C2MoSi (space group #156)
functional: PBEsol
volume: 11.4 Å³/atom

TiTaC2 (space group R-3m)
functional: PET-OMat-S (machine-learned potential)
volume: 10.7 Å³/atom

Ag (space group #166), pressure: 8 GPa
functional: PBEsol
volume: 15.7 Å³/atom
experiment: Ag (Fm-3m) at ambient pressure: volume = 16.87 Å³/atom (diffraction)

Au5Cl4H (space group #139), pressure: 1.5 GPa
functional: r2SCAN+D3(BJ)
volume: 22.1 Å³/atom

Ge2Si (space group Imm2)
functional: PET-OMAD-S (machine-learned potential)
volume: 21.7 Å³/atom

AlF4Tl (space group #123), uniaxial strain ε = +1.5% along [001]
functional: PET-OMAD-S (machine-learned potential)
volume: 14.2 Å³/atom
experiment: unstrained AlF4Tl (P4/mmm): volume = 14.36 Å³/atom (diffraction)

C2Nb3W (space group #8), uniaxial strain ε = +0.5% along [001]
functional: PET-OMat-S (machine-learned potential)
volume: 13.9 Å³/atom

In3Pd (space group #194)
functional: r²SCAN
volume: 25.1 Å³/atom

MgTi (space group #187)
functional: EAM (force field)
volume: 19.5 Å³/atom

F3LiZn (space group #63), pressure: 16 GPa
functional: PBE
volume: 9.1 Å³/atom

AlGa6N8Y (space group #12)
functional: GFN1-xTB (tight binding)
volume: 10.7 Å³/atom

AsNNb2O (space group #10)
functional: PBEsol
volume: 18.0 Å³/atom

Se (space group #12), pressure: 6 GPa
functional: r²SCAN
volume: 21.0 Å³/atom
experiment: Se (P21/c) at ambient pressure: volume = 29.81 Å³/atom (299 K, diffraction)

Li2Na3Ag3Se4 (space group Cm)
functional: PBE
volume: 24.2 Å³/atom

ordered Si0.5Ge0.5 (space group #186)
functional: PET-OMat-S (machine-learned potential)
volume: 22.0 Å³/atom

MoReTe4 (space group #187), pressure: 6 GPa
functional: rVV10
volume: 23.8 Å³/atom